First-principles data

PBEsol gives the Mn-Co-Pd-Ni compound MnCoPdNi in P42/mmc, no. 131 a density of states N(E) averaged over approximately E_F ± 0.4 eV of 1.287 states/eV per atom, a spin polarization near E_F of -2.36 % and a highest spin magnetic moment among all atomic sites of 3.116 μB.
Experimentally, NiWO4 (P2/c) has an optical gap of 3.0 eV (from a Tauc plot that assumes an indirect gap, at room temperature, by optical absorption, on a platelet of compacted powder). HISS gives Cl substituting for O (next to 1 Ni and 2 W) in NiWO4 in P2/c (1 in 16) (remark: not the ground state) a calculated largest energy gap near the Fermi level of 2.331 eV, a calculated HOMO-LUMO energy gap ΔE_HL of 1.966 eV, a net spin magnetic moment per cell of 7 μB and a highest spin magnetic moment among all atomic sites of 1.774 μB.
MACE-MPA-0 (machine-learned potential) predicts that a (100)-oriented surface of Rh-Co-Ni compound Rh4CoNi5 in C2/m, no. 12 (19.1 Å slab) has a specific surface energy of 2.26 J m-2.
PBEsol gives MoRu6Co3 in P3m1 a formation enthalpy of 0.10 eV per atom.
r²SCAN gives a (10-10)-oriented film of Au-Cu compound AuCu5 (t_film ≈ 12 Å, surface ∥ parent {11-20}_hex) an E_vac − E_F of 4.37 eV.
SevenNet-l3i5 (machine-learned potential) predicts that RuMoV2CN in C2, no. 5 has a cell volume per atom of 11.5 A^3/atom.
PET-OMat-S (machine-learned potential) predicts that a (111)-oriented surface of cubic Al3Ti (11.4 Å slab) has a specific surface energy of 1.03 J m-2.
PBEsol predicts that Pt substituting for Nb in NbO in Pm-3m (1 in 12) has a density of states N(E) averaged over approximately E_F ± 0.4 eV of 0.428 states/eV per atom.
SOGGA gives a (001)-oriented surface of ZrCoGe (zirconium cobalt germanide) in Pnma, no. 62 (7.1 Å slab) a density of states N(E) averaged over approximately E_F ± 0.2 eV of 1.090 states/eV per atom.
rVV10 gives Np2Se5 in P42/nmc (remark: doubtful: the k-mesh, or the interpolation on it, may be too coarse) a highest spin magnetic moment among all atomic sites of 3.190 μB.
PBEsol predicts that V substituting for Zr in ZrNiCu4 in F-43m (25% V) has a density of states N(E) averaged over approximately E_F ± 0.4 eV of 0.556 states/eV per atom.
PBEsol predicts that Sr2RuRhO6 (strontium ruthenium rhodium oxide) in R-3, no. 148 has a density of states N(E) averaged over approximately E_F ± 0.4 eV of 0.450 states/eV per atom, a spin polarization near E_F of -6.86 % and a highest spin magnetic moment among all atomic sites of 1.356 μB.
r²SCAN predicts that Sn substituting for Ga in Ga2Se5 in I4/m (1 in 8) has a unit-cell parameter a of 7.413 Å, a lattice parameter c of 6.586 Å, a mean distance between the dopant and its 4 nearest neighbours of 2.712 Å and a volume change per atom of 2.018 %.
WC predicts that the (11-20) surface of MgCdHg2Te4 in R3m (4.6 Å film) has an ionisation energy of 5.30 eV.
HSE06 gives a (001)-oriented surface of CaMgGe (calcium magnesium germanide) in Pnma, no. 62 (16.6 Å slab) a calculated VBM–CBM gap of 0.39 eV.
PBEsol gives a (10-11) film of Pt2B (about 10 Å thick, with Ni for the outermost Pt) a calculated VBM–CBM gap of 0.00 eV.
r²SCAN+D3(BJ) gives neutral interstitial Ta (Ta_i) in TaPtTe5 (tantalum platinum telluride) in P21/m, no. 11 (cell size N_atoms = 28) a largest atomic shift in the host crystal of 1.938 Å.
When ZnO (P63mc) is measured, the electron affinity is 4.35 eV (approximate). r²SCAN predicts that a (001)-oriented surface of ZnO (zinc oxide) in Pnma, no. 62 (10.4 Å slab) has an electron affinity (EA) of 3.94 eV.
SevenNet-l3i5 (machine-learned potential) gives a neutral O monovacancy (VO) in HfGeO4 in I41/amd, no. 141 (36-site supercell, all Δμ = 0 relative to the elemental phases) a formation energy of 3.48 eV.
HSE06 predicts that Cu substituting for Ag (site 2 of 2) in MgAg2SnTe4 in I-4 (1 in 8) has a calculated largest energy gap near the Fermi level of 1.067 eV and a calculated HOMO-LUMO energy gap ΔE_HL of 1.067 eV.
r²SCAN gives a Sb dopant on a Sn site (SbSn) (next to 2 Ge and 2 Sn) in Sn2GeSi in I212121, no. 24 (1 out of 16) a unit-cell parameter a of 6.090 Å, a lattice constant b of 6.103 Å, a lattice parameter c of 12.03 Å, a mean distance between the dopant and its 4 nearest neighbours of 2.795 Å and a volume change per atom of 0.692 %.
TM predicts that a vanadium dopant on a Pt site (next to 3 Se and 3 Te) in a sheet of Pt3Se4Te2 (1 out of 9) has a net spin magnetic moment per cell of 1 μB and a highest spin magnetic moment among all atomic sites of 1.240 μB.
PBEsol predicts that an As dopant on a Se site (AsSe) (next to 3 Li, 2 Mn and 1 Sc) in Li2ScMnSe4 (lithium scandium manganese selenide) in P2/m, no. 10 (1 out of 16) has a unit-cell parameter a of 6.419 Å, a lattice constant b of 3.733 Å, a lattice parameter c of 6.648 Å, a mean distance between the dopant and its 6 nearest neighbours of 2.668 Å and a volume change per atom of -0.354 %.
In experiments on undoped CdP2 (P43212), the band gap is 2.06 eV (single crystal, 300 K). HSE06 predicts that Fe substituting for P (site 1 of 2) in CdP2 in Pna21 (1 in 16) has a calculated largest energy gap near the Fermi level of 1.190 eV, a calculated HOMO-LUMO energy gap ΔE_HL of 1.190 eV, a net spin magnetic moment per cell of 3 μB and a highest spin magnetic moment among all atomic sites of 3.029 μB.
HSE03 gives a (110)-oriented film of Hg-Tl compound HgTl (about 11 Å thick, with zinc in place of the outermost mercury) a density of states N(E) averaged over approximately E_F ± 0.2 eV of 0.415 states/eV per atom.
HSE06 gives a (11-20) film of Sr2AsI (about 9 Å thick (on the ordered crystal's own axes)) an ionisation energy of 3.81 eV.
When In0.5Ga0.5N (alloy, wurtzite, P63mc) is measured, the band gap is 1.75 eV (film, 295 K, optical absorption). r²SCAN gives a neutral In vacancy (site 1 of 2) in InGaN2 in Cc (32-atom cell) a calculated largest energy gap near the Fermi level of 0.213 eV and a calculated HOMO-LUMO energy gap ΔE_HL of 0.213 eV.
LDA gives a (100)-oriented surface of CaP3 (calcium phosphide) in C2/m, no. 12 (7.9 Å slab) an E_vac − E_F of 4.27 eV.
PBEsol gives Ni substituting for Cu in YCu6O8Cl in Fm-3m (1 in 12) a density of states N(E) averaged over approximately E_F ± 0.4 eV of 0.511 states/eV per atom.
HSE06 predicts that a B dopant on a Ga site (BGa) (site 1 of 3) in InGa6Sb7 (indium gallium antimonide) in P1, no. 1 (1 out of 12) (remark: doubtful: the cell isn't fully relaxed) has a ΔE_sub of 1.80 eV.
HSE06 gives a W dopant on a Ru site (WRu) in modified-fluorite RuO2 (1 out of 8) a ΔE_sub of -3.21 eV.
HSE06 gives an As dopant on a N site (AsN) (next to 3 Be and 1 P) in Be2PN3 in Cmc21, no. 36 (1 out of 18) (remark: doubtful: two programs disagree under PBEsol) a ΔE_sub of 6.58 eV.